Simulation summary

With PBEsol, we obtain for Ge substituting for Sn in HfSn2SiO8 (C2/m) (1 in 6) (remark: doubtful: it includes the strain energy of another functional's geometry) a substitution energy of 0.07 eV.
With MACE-MPA-0 (machine-learned potential), we obtain for ZrSnSi2SO7 (Cm) an energy of mixing from Zr2Si2SO7 and Sn2Si2SO7 in the Cm structure of -14.71 meV/atom.
Calculations on cubic ordered Mg0.75Zn0.25O (Pm-3m) with PBEsol yield a density of 4.444 g/cm³, a mean distance to the nearest neighbour of 2.114 Å, a lattice constant a of 4.228 Å, a mean distance from Mg to its 6 nearest neighbours of 2.114 Å and a mean distance from Zn to its 6 nearest neighbours of 2.114 Å.
When InAs (F-43m) is measured, the bulk modulus is 57.9 GPa (zincblende). With PET-OMat-S (machine-learned potential), we obtain for ZB indium(III) arsenide a bulk modulus of 49 GPa.
With PET-OMAD-S (machine-learned potential), we obtain for the (100) face of tetragonal CsPbBr3 (cesium lead tribromide) (I4/mcm) (film 8.1 angstroms in thickness) a surface energy of 0.11 J/m2.
With LDA, we obtain for the (110) face of chalcopyrite copper aluminum sulfide (I-42d) (film 3.8 angstroms in thickness) an electron affinity of 3.28 eV.
With LDA, we obtain for the (110) face of tetragonal MnZnS2 (P4/mmm) (film 9.8 angstroms in thickness) a surface energy of 0.55 J/m2.
Calculations on GeSi7 (R3) with r²SCAN yield a density of states within about 0.4 eV of the Fermi level of 0.092 states/eV per atom.
Calculations on an Al atom occupying a Hg lattice site (site 2 of 5) in triclinic CdHg5Te6 (P1) (sublattice concentration 1/10) with PBEsol yield a substitution energy of -0.08 eV.
With PBEsol, we obtain for an Al atom occupying a Si lattice site in β-trisilicon tetranitride (P63/m) (sublattice concentration 1/12) a lattice constant a of 7.670 Å, a lattice constant c of 2.925 Å, a mean distance from the doped site to its 4 nearest neighbours of 1.833 Å and a change in volume per atom of 1.607 %.
With LDA, we obtain for neutral interstitial Sn in stannite CCoTS (32-site supercell, all Δμ = 0 relative to the elemental phases) (remark: doubtful: it includes the strain energy of another functional's geometry) a formation energy of 1.33 eV.
In experiments on Cd0.5Zn0.5S0.5Se0.5 (wurtzite, P63mc), the band gap is 2.43 eV (film, 300 K, optical transmission). Calculations on the (11-20) surface of CdZnSSe (P3m1) (4.1 Å film) with PBE yield a computed band gap of 2.49 eV.